| Compound | Space group | Case | Functional | Remark | Result | experimental value |
|---|---|---|---|---|---|---|
| MnPtF6 | R-3, #148 | - | r2SCAN+U | - | combined compliance S11 + S12 (0 K) 41.7 1/TPa; compliance coefficient S13 (0 K) -16.5 1/TPa; compliance coefficient S33 (0 K) 27.0 1/TPa | - |
| Ba4MnRuO8 | Cmmm | Ru 3d5/2 core level | r2SCAN+U | - | VBM-referenced binding energy (BE) 282.77 eV | - |
| CuScSb2S5 | Cmc2_1, #36 | p-type conduction | r2SCAN + SOC | The undoped crystal's own electrons and holes change the coefficient by 10 μV/K or more up to 10¹⁸ per cm³ at 900 K, and the second set's often at heavier doping and lower temperature too. Those values hang on the gap, and on giving electrons and holes the same relaxation time. r2SCAN usually makes a gap too narrow. HSE06 gives these bands a gap of 1.53 eV | (S²σ/τ)_max at T = 300 K 6.9 ×10¹⁰ W/(m K² s); (S²σ/τ)_max at T = 600 K 14 ×10¹⁰ W/(m K² s); (S²σ/τ)_max at T = 900 K 23 ×10¹⁰ W/(m K² s) | - |
| zincblende gallium mononitride | F-43m, #216 | - | r2SCAN meta-GGA | - | Ga RMS displacement per axis at 0 K 0.035 Å; N RMS displacement per axis at 0 K 0.048 Å | - |
| LuAl3C3 | P6_3/mmc, #194 | - | r2SCAN + SOC | The undoped crystal's own electrons and holes change the coefficient by 10 μV/K or more up to 10¹⁹ per cm³ at 600 K and up to 10²⁰ at 900 K, and the second set's often at heavier doping and lower temperature too. Those values, of which some even have their sign reversed, hang on the gap, and on giving electrons and holes the same relaxation time. r2SCAN usually makes a gap too narrow. HSE06 gives these bands a gap of 0.70 eV | intrinsic carrier concentration at 300 K 6.5e+16 cm⁻³; intrinsic carrier concentration at 600 K 2.8e+18 cm⁻³; intrinsic carrier concentration at 900 K 1.3e+19 cm⁻³ | - |
| SrCaCuO3 | Imm2 | - | r2SCAN and HSE06 | - | highest electromechanical coupling k² in the thickness-shear mode 1.3 %; maximum effective transverse piezoelectric coefficient e_31,f 0.51 C/m²; maximum thin-film energy harvesting figure of merit 2.2 GPa | - |
| Sm2MnTiO6 | P2_1/c, #14 | - | r2SCAN+U | - | V/N 12 Å^3/atom | volume 12.14 Å³/atom (diffraction) |
| LuMoO4Cl | P-1, #2 | electrons in the conduction band | r2SCAN + SOC | - | Seebeck coefficient α for a doping density of 1e+18/cm³ at 300 K -576 μV/K; Seebeck coefficient α for a doping density of 1e+19/cm³ at 300 K -379 μV/K; Seebeck coefficient α for a doping density of 1e+20/cm³ at 300 K -191 μV/K; Seebeck coefficient α for a doping density of 1e+21/cm³ at 300 K -58 μV/K | - |
| FeZrF6 | Immm | - | r2SCAN+U | has imaginary modes | frequency of the most unstable phonon mode -227 1/cm; phonon cutoff frequency 653 1/cm | - |
| ZrP2S6 | P4_2/m, #84 | P 2p3/2 core level | HSE06 hybrid DFT | - | VBM-referenced binding energy (BE) 130.31 eV | - |
| thortveitite-type In2Ge2O7 | C2/m | - | r2SCAN meta-GGA | has imaginary modes | clamped-ion dielectric permittivity ε(∞) 3.59; real part of the refractive index 1.89; Δn 0.062; normal-incidence reflectance below the band gap 0.095; electronic polarizability α_e 15.8 Å³ per formula unit; largest ω_LO among the polar modes 1062 1/cm | - |
| BiGeSbO6 | P-31c | at 600 K | r2SCAN meta-GGA | - | cubic-to-harmonic force ratio in percent at classical thermal displacements 18; percentage share of four-phonon interactions in the scattering of heat-conducting phonons 13; coherence contribution to lattice thermal conductivity in percent 18 | - |
| Ba2MgGe2O7 | P-421m | electrons | HSE06 + SOC | - | Seebeck coefficient α for a doping density of 1e+18/cm³ at 300 K -380 μV/K; Seebeck coefficient α for a doping density of 1e+19/cm³ at 300 K -191 μV/K; Seebeck coefficient α for a doping density of 1e+20/cm³ at 300 K -57 μV/K | - |
| BiMnO4 | I4_1/amd, #141 | - | r2SCAN+U | has imaginary modes; may be too low, without LO-TO splitting | phonon cutoff frequency 861 1/cm | - |
| CuGa3As2Se2 | P-4m2, #115 | electrons in the conduction band | HSE06 + SOC | - | Seebeck coefficient α for a doping density of 1e+18/cm³ at 900 K -354 μV/K; Seebeck coefficient α for a doping density of 1e+19/cm³ at 900 K -189 μV/K; Seebeck coefficient α for a doping density of 1e+20/cm³ at 900 K -122 μV/K | - |
| Ba3TiSn2O9 | P-3m1 | electrons | r2SCAN + SOC | - | Seebeck coefficient α for a doping density of 1e+18/cm³ at 600 K -665 μV/K; Seebeck coefficient α for a doping density of 1e+19/cm³ at 600 K -469 μV/K; Seebeck coefficient α for a doping density of 1e+20/cm³ at 600 K -292 μV/K; Seebeck coefficient α for a doping density of 1e+21/cm³ at 600 K -176 μV/K | - |
| indium tellurate (In2TeO6) | Pnnm, #58 | - | r2SCAN meta-GGA | - | average vibrational frequency of the indium atoms 172 1/cm; average vibrational frequency of the tellurium atoms 258 1/cm; average vibrational frequency of the oxygen atoms 463 1/cm | - |
| Er3NiGaS7 | P6_3, #173 | - | r2SCAN meta-GGA | - | Er RMS displacement per axis at 0 K 0.035 Å; Ni RMS displacement per axis at 0 K 0.046 Å; Ga RMS displacement per axis at 0 K 0.042 Å; S RMS displacement per axis at 0 K 0.050 Å | - |
| LaAgGeTe3 | P2_1/m, #11 | - | r2SCAN+rVV10 | without LO-TO splitting | ω_max(Γ) 153 1/cm | - |
| monostrontium ruthenate (SrRuO3) | Pnma, #62 | - | r2SCAN meta-GGA | - | thermal pressure slope ∂P_th/∂T along a at 300 K 4.0 MPa/K; b-axis thermal pressure coefficient at 300 K 4.9 MPa/K; ∂P_c/∂T at constant strain at 300 K 5.0 MPa/K | - |
| AgCuCdGeSe4 | I-4, #82 | p-type conduction | HSE06 + SOC | - | max. power factor/τ (Seebeck magnitude ≥ 100 μV/K, T = 300 K) 7.6 ×10¹⁰ W/(m K² s) | - |
| KHC3O2 | P21/c | electrons | r2SCAN + SOC | The electrons are so heavy that they may hop rather than move in bands, which the calculation assumes | Seebeck coefficient α for a doping density of 1e+18/cm³ at 600 K -779 μV/K; Seebeck coefficient α for a doping density of 1e+19/cm³ at 600 K -580 μV/K; Seebeck coefficient α for a doping density of 1e+20/cm³ at 600 K -381 μV/K; Seebeck coefficient α for a doping density of 1e+21/cm³ at 600 K -177 μV/K | - |
| parawollastonite (CaSiO3) | P21/c | - | r2SCAN meta-GGA | - | frequency of the most intense IR-active phonon 954 1/cm; intensity of the strongest infrared line 360 km/mol; summed IR intensity ΣI_IR 3426 km/mol; largest ω_LO among the polar modes 1135 1/cm | - |
| Cs2NaAsO4 | P2_1/m, #11 | - | r2SCAN meta-GGA | - | average vibrational frequency of the cesium atoms 66 1/cm; average vibrational frequency of the sodium atoms 198 1/cm; average vibrational frequency of the arsenic atoms 318 1/cm; average vibrational frequency of the oxygen atoms 397 1/cm | - |